| formula | space group | system | method | remark | result | experimental value |
|---|---|---|---|---|---|---|
| trigonal CdGd6Si2Te14 | P3, #143 | - | PBE+U | - | maximum atom-resolved spin moment 6.890 Bohr magnetons | - |
| monoclinic ordered NiSi0.75Ge0.25 | Pm, #6 | +3% [100] uniaxial strain, lateral dimensions fixed | DFT (PBEsol) | - | elastic strain energy 9.459 meV atom⁻¹; uniaxial stress (+ tensile, − compressive) 7.947 GPa | - |
| rutile SnO2 | P42/mnm | +2% biaxial strain in the (110) plane, other dimensions held | r2SCAN+SOC | - | elastic strain energy 16.44 meV atom⁻¹; mean in-plane stress σ∥ (positive = tensile) 10.35 GPa | - |
| rock-salt ZnO | Fm-3m | - | PBE+D3(BJ) | - | average volume per atom 10.0 Å³ per atom | ZnO (P63mc): volume 11.90 Å³/atom (293 K, diffraction) |
| tetragonal CdPbTi2 | I4/mmm, #139 | - | DFT (PBE) | - | average volume per atom 19.8 Å³ per atom | - |
| Zn3Ge2 | P4/mbm | - | DFT (PBE) | - | average volume per atom 18.2 Å³ per atom | - |
| tetragonal ordered Cd0.5Zn0.5Te | I-42d, #122 | - | Stillinger-Weber (force field) | - | E − E(P-4m2) -3.72 meV atom⁻¹ | - |
| hexagonal MoSe4Zr | P-6m2, #187 | under biaxial strain of +2% in the (0001) plane, other dimensions fixed | GFN1-xTB (tight binding) | doubtful: it relaxed to a cell whose proportions differ from the given one's by over 8% | elastic strain energy 8.245 meV atom⁻¹; mean in-plane stress σ∥ (positive = tensile) 2.883 GPa | - |